Task: estimate the PET-MAD-S 1.6 (machine-learned potential) result for Ti3NbMo5 (Imm2).
Answer: K0 150 GPa

Task: estimate the HSEsol result for Se on the Sn site (SeSn) in Sn2TiO4 (P42/mbc, #135) (substituted fraction x = 1/8).
Answer: calculated widest band gap in the vicinity of the Fermi level 1.668 eV and calculated energy gap between occupied and unoccupied states 1.668 eV
In the lab, undoped Sn2TiO4 (P42/mbc) shows a band gap of 1.5 eV (powder, surface photovoltage spectroscopy).

Q: What does HSE06 hybrid DFT give for Se on the Sb site (SeSb) (site 4 of 6) in In5Al3Sb8 (Amm2, #38) (substituted fraction x = 1/16)?
A: The calculated widest band gap in the vicinity of the Fermi level is 0.588 eV and the calculated energy gap between occupied and unoccupied states is 0.000 eV.

Task: estimate the r2SCAN+D4+SOC result for S on the P site (SP) (3-fold site) in CsCdInP2 (C2/m, #12) (substituted fraction x = 1/12).
Answer: substitution energy E_sub -0.76 eV

Q: What does r2SCAN meta-GGA give for La2AlGa (Cmcm)?
A: The density of states within about 0.4 eV of the Fermi energy is 0.576 states/eV per atom, the Voigt–Reuss–Hill shear modulus is 36.83 GPa, the Young's modulus (Voigt–Reuss–Hill average) is 91.13 GPa, the energy of mixing ΔE_mix (reference states: LaAl and LaGa, both in space group Cmcm) is -32.15 meV per atom, the isotropic Poisson ratio (VRH) is 0.237 and the isotropic aggregate VP is 4.214 km s⁻¹.

Q: What does GGA-PBEsol give for Cu substituting for Pd (site 2 of 2) in MgPd3Au12 (P4/mmm) (1 in 6)?
A: The density of states within about 0.4 eV of the Fermi energy is 0.328 states/eV per atom.

Task: estimate the WC result for a (100)-oriented surface of GaAlAsSb (Pmm2, #25) (t_film = 18.8 Å) (remark: doubtful: it includes the strain energy of another functional's geometry).
Answer: surface energy σ 0.68 J/m²

Q: What does HSE06 hybrid DFT give for a (010)-oriented surface of MnBiS2Cl (Pnma, #62) (t_film = 3.8 Å) (remark: not the ground state)?
A: The calculated Eg is 2.85 eV.